{"formula": "CsInCl3", "sg": "R-3", "xc": "DFT-r2SCAN", "volume [Å^3/atom]": 33.3}
{"formula": "tetragonal KFe2S2", "sg": "I4/mmm", "xc": "PET-OMat-S (machine-learned potential)", "volume [Å^3/atom]": 17.1}
{"formula": "Co2NiSi2", "sg": "R3m", "xc": "DFT-PBEsol", "volume [Å^3/atom]": 10.5}
{"formula": "trigonal PbSiP2", "sg": "P3m1", "case": "biaxially strained by -1.5% in the (0001) plane", "xc": "optB88-vdW", "volume [Å^3/atom]": 26.5}
{"formula": "Ti4Si3Ge", "sg": "P2/m", "case": "+3% uniaxial strain along [100]", "xc": "DFT-PBEsol", "volume [Å^3/atom]": 14.8}
{"formula": "anti-Ruddlesden–Popper Ca4Bi2O", "xc": "DFT-PBEsol", "volume [Å^3/atom]": 25.8}
{"formula": "rhombohedral Sr4RhAg3", "sg": "R-3m", "xc": "HISS", "volume [Å^3/atom]": 29.0}
{"formula": "orthorhombic Cu2CdGeTe4", "sg": "Ama2", "xc": "MACE-MPA-0 (machine-learned potential)", "volume [Å^3/atom]": 30.1}
{"formula": "tetragonal phosphorus(V) iodide", "sg": "P4/nmm", "case": "at 4 GPa", "xc": "BEEF-vdW", "volume [Å^3/atom]": 35.0}
{"formula": "FePt3", "sg": "P4/mmm", "xc": "WC", "remark": "not the ground state", "volume [Å^3/atom]": 14.4, "experiment": "FePt3 (Pm-3m): volume = 14.42 Å³/atom (diffraction)"}
{"formula": "tetragonal carbon dioxide", "sg": "P42/mnm", "xc": "PBEsol+D3(BJ)", "volume [Å^3/atom]": 13.9, "experiment": "CO2 (Pa-3): volume = 14.82 Å³/atom (150 K, diffraction)"}
{"formula": "monoclinic C6N6O3", "sg": "P21", "case": "at 2 GPa", "xc": "rVV10", "volume [Å^3/atom]": 11.4}